DFT results

| Formula | Space group | Case | Method | Remark | Calculated band gap [eV] | observed |
|---|---|---|---|---|---|---|
| Cd2HgSe3 | Cmc2_1 | - | r2SCAN | - | 0.51 | - |
| MgAg2Al2 | C2/m | - | r2SCAN+rVV10 | - | 0.00 | - |
| Ba2MgCdGa6 | C222 | - | HSE06 | - | 0.00 | - |
| Sn5S2Se3 | I4/mmm | on the lattice of Pb5S2Se3 | r2SCAN50 | doubtful: the cells may differ in a second way, such as a distortion that only some of them made, so their differences needn't come from the stated change | 1.49 | - |
| Ba3Pd3Zn3AlSi2 | Cm | - | HSE06 | - | 0.00 | - |
| Zr3V2Zn | P4/mmm | on the lattice of Zr3Ti2Zn | r2SCAN | - | 0.00 | - |
| wolframite-type indium vanadate | - | +1.5% biaxial strain parallel to (100), zero out-of-plane strain | HSE06 | - | 2.95 | - |
| IrIn2 | I4/mcm | - | PBEsol | - | 0.00 | - |
| K2HfRuO6 | Fm-3m | - | TPSS | doubtful: the cells may be in different spin or electronic states, so their differences needn't come from the stated change | 0.00 | - |
| Ba2PtO4 | Pbam | - | r2SCAN+rVV10 | - | 0.98 | - |
| GaAl2N3 | P-3m1 | - | DSH | - | 4.85 | GaAl2N3 (alloy, P63mc): band gap = 4.87 eV (film, optical transmittance and reflectance) |
| Pb3GeO4 | I4mm | - | DD-RSH-CAM | - | 2.42 | - |
| Mn2WSi | Ama2 | - | PBEsol | - | 0.00 | - |
| SeO2 (selenium dioxide) | Fdd2 | - | HSE06 | - | 3.97 | - |
| RbCd2BO3Br2 | R32 | - | LDA | - | 2.46 | - |
| B1 zinc oxide | - | uniaxial strain ε = +1.5% along [001] | QSGW | doubtful: the differences between the cells may be largely numerical noise or rounding | 3.67 | unstrained ZnO (phase not stated): band gap = 3.25 eV (nominal ZnOx contact layer) |
| YIn4N5 | I-4m2 | - | r2SCAN+D3(BJ)-ATM | - | 0.34 | - |
| Sn3Si5 | R3m | - | HSE06 | - | 0.51 | - |
| Ba2SeTe | R-3m | - | HSE06 | - | 2.42 | - |
| SnGe2C | R3m | under biaxial strain of -2% in the (0001) plane | r2SCAN | - | 0.00 | - |
| MoPt2-type CrNi2 | Immm | - | LDA | - | 0.00 | - |
| RbCsMgBrCl3 | I4mm | - | DD-r2SCANH | - | 7.86 | - |
| Zr2TaSi6 | C222 | - | r2SCAN | - | 0.00 | - |
| LiGaS2 | I-42d | - | B1WC | - | 4.10 | LiGaS2 (Pna21): optical gap = 4.02 eV (at 80 K, from a Tauc plot of absorption, on a single crystal) |
| KLiNb2O6 | R3m | - | HSE12s | - | 4.18 | - |
| delta-Pd2Al3 | P-3m1 | - | HSE12s | - | 0.00 | - |
| YMn2Si2 | I4/mmm | lattice parameters set to ScMn2Si2 values | LDA | - | 0.00 | - |
| LaYPd2Ga2 | P-3m1 | on the lattice of LaScPd2Ga2 | HSE06 | - | 0.00 | - |
| wurtzite ZnTe | P63mc | -0.75% uniaxial strain along [11-20] | r2SCAN0 | - | 3.21 | ZnTe (P63mc): band gap = 2.3 eV (nanostructure, micro-photoluminescence of single nanowires at room temperature) |
| Pb3ZnSTe3 | R3m | - | GW (G0W0 from HSE06) | - | 1.45 | - |
| CuIn2AsTe2 | I-4m2 | - | LDA+SOC | - | 0.00 | - |
| Rb4HClBr2 | P2/m | lattice parameters set to K4HClBr2 values | HSE06 | - | 5.00 | - |